Simulation summary

At the MEAM (force field) level, gamma′-TiCo3 (under biaxial strain of -3.6% in the (111) plane) (remark: without LO-TO splitting) shows a highest zone-center phonon frequency of 323 cm-1.
According to EAM (force field), Ti2TaMo3 (space group Cmm2, no. 35) (remark: without LO-TO splitting) has a highest zone-center phonon frequency of 283 cm-1.
At the PET-OMat-S (machine-learned potential) level, Cd3N (space group P-6m2, no. 187) (remark: without LO-TO splitting) shows a highest zone-center phonon frequency of 302 cm-1.
According to PET-OMat-S (machine-learned potential), chalcostibite copper antimony disulphide (uniaxially strained by +2.4% along [100]) (remark: without LO-TO splitting) has a highest zone-center phonon frequency of 324 cm-1. In experiments on CuSbS2 (orthorhombic chalcostibite, Pnma), the highest zone-centre phonon is 332 cm⁻¹ (film, Raman spectroscopy).
According to r2SCAN, IrPt2Cu (space group Pmmm) (remark: without LO-TO splitting) has a highest zone-center phonon frequency of 199 cm-1.
According to PBEsol, Sr2CaNi3Si6 (space group C2/m, no. 12) (remark: without LO-TO splitting) has a highest zone-center phonon frequency of 364 cm-1.
At the HSE06+D3(BJ) level, SnBr2I2 (space group C2/c, no. 15) (remark: without LO-TO splitting) shows a highest zone-center phonon frequency of 270 cm-1.
According to PBEsol, GaAl4N5 (space group R3m, no. 160) (P = 2 GPa) (remark: without LO-TO splitting) has a highest zone-center phonon frequency of 847 cm-1.
According to PBEsol, Mo2RhPt (space group Pmmm, no. 47) (remark: without LO-TO splitting) has a highest zone-center phonon frequency of 227 cm-1.
At the Stillinger-Weber (force field) level, Hg2Zn4S3Se3 (space group P3m1, no. 156) (uniaxially strained by +2% along [0001]) (remark: without LO-TO splitting) shows a highest zone-center phonon frequency of 439 cm-1.
At the r2SCAN level, KNaBa2Br6 (space group R3, no. 146) (under biaxial strain of -0.75% in the (0001) plane) (remark: without LO-TO splitting) shows a highest zone-center phonon frequency of 138 cm-1.
At the PET-OMat-S (machine-learned potential) level, BaSrNb2O6 (space group Fm-3m, no. 225) (P = 7.5 GPa) (remark: without LO-TO splitting) shows a highest zone-center phonon frequency of 800 cm-1.
At the PBEsol level, orthorhombic barium silicide (under biaxial strain of -0.8% in the (010) plane) (remark: without LO-TO splitting) shows a highest zone-center phonon frequency of 488 cm-1. Measurements on BaSi2 (orthorhombic, Pnma) find a highest zone-centre phonon of 486 cm⁻¹ (film, Raman microscopy).
At the HSE06 level, CsKNaAs (space group P-3m1, no. 164) (in the unit cell of CsKNaP) (remark: without LO-TO splitting) shows a highest zone-center phonon frequency of 182 cm-1.
At the MACE-MPA-0 (machine-learned potential) level, Ba2ScZrO6 (space group C2/m) (on the lattice of Ba2YZrO6) (remark: without LO-TO splitting) shows a highest zone-center phonon frequency of 621 cm-1.
At the SevenNet-l3i5 (machine-learned potential) level, HgHfPd (space group P4/nmm) (on the lattice of MgHfPd) (remark: without LO-TO splitting) shows a highest zone-center phonon frequency of 162 cm-1.
At the HSEsol+SOC level, NiAs-type PtSn (space group P63/mmc) (+1.6% biaxial strain in the (11-20) plane) (remark: without LO-TO splitting) shows a highest zone-center phonon frequency of 187 cm-1.
At the PBEsol level, MgZr3 (space group I4/mmm, no. 139) (under biaxial strain of +1.5% in the (001) plane) (remark: without LO-TO splitting) shows a highest zone-center phonon frequency of 261 cm-1.
According to PBEsol, Zr4W4Al3Ga (space group Amm2, no. 38) (in the unit cell of Zr4Nb4Al3Ga) (remark: without LO-TO splitting) has a highest zone-center phonon frequency of 345 cm-1.
At the r2SCAN level, FePtNi (space group I4mm, no. 107) (under biaxial strain of +1.6% in the (110) plane) (remark: without LO-TO splitting) shows a highest zone-center phonon frequency of 269 cm-1.
According to BLYP, LiBSe2 (space group I-42d, no. 122) (P = 3 GPa) (remark: without LO-TO splitting) has a highest zone-center phonon frequency of 576 cm-1.
According to r2SCAN, CaAgCuSi2 (space group I-4m2, no. 119) (P = 3 GPa) (remark: without LO-TO splitting) has a highest zone-center phonon frequency of 459 cm-1.
According to HSE06, V3Ru (space group Immm, no. 71) (in the unit cell of Nb3Ru) (remark: without LO-TO splitting) has a highest zone-center phonon frequency of 252 cm-1.
According to r2SCAN, ZrTe2 (zirconium(IV) telluride) (space group Fd-3m, no. 227) (in the unit cell of TiTe2) (remark: without LO-TO splitting) has a highest zone-center phonon frequency of 230 cm-1.